Computed values

crystal; symmetry; case; observed; method; remark; atomic volume [Å3/atom]
Mg3PN3; P63/mmc; -; -; OFR2; -; 12.9
In2Ga3N4Sb; R3m; -; -; r2SCAN; -; 16.6
Ti2RuNiSb2; I-42d; -; -; PBEsol; -; 17.8
Sr2W2N5; C2/m; -; -; PET-OMAD-S (machine-learned potential); -; 15.5
Rh5Co; P-3m1; under biaxial strain of +0.5% in the (0001) plane; -; PBEsol; -; 13.2
brownmillerite Ca2Al2O5; -; at 4 GPa; -; r2SCAN; -; 11.0
MnSn2; I4/mmm; -; MnSn2 (I4/mcm): volume = 19.94 Å³/atom (157 K, diffraction); LDA; not the ground state; 20.3
Ni13CoIr2; P4/mmm; -; -; MACE-MPA-0 (machine-learned potential); -; 11.5
Sc2Ge2O7; C2/c; -; -; rigid-ion Morse (force field); doubtful; 12.6
YMoN2; R-3m; -; -; r2SCAN; -; 11.8
Ti3Pt4; I4/mmm; -; -; GAM; -; 16.1
ZrTiVN3; P3m1; under biaxial strain of -1.5% in the (11-20) plane; -; PBEsol; -; 9.7
Li2MgSiS4; I-4; under biaxial strain of -2% in the (001) plane; -; PET-MAD-S 1.6 (machine-learned potential); -; 20.0
Sn3Ge7Pb2; Cm; -; -; rev-vdW-DF2; -; 30.3
Ba2SrSb2; P-3m1; -; -; PET-OMat-S (machine-learned potential); -; 43.7
BaSrHgPb; F-43m; -; -; LDA; -; 32.7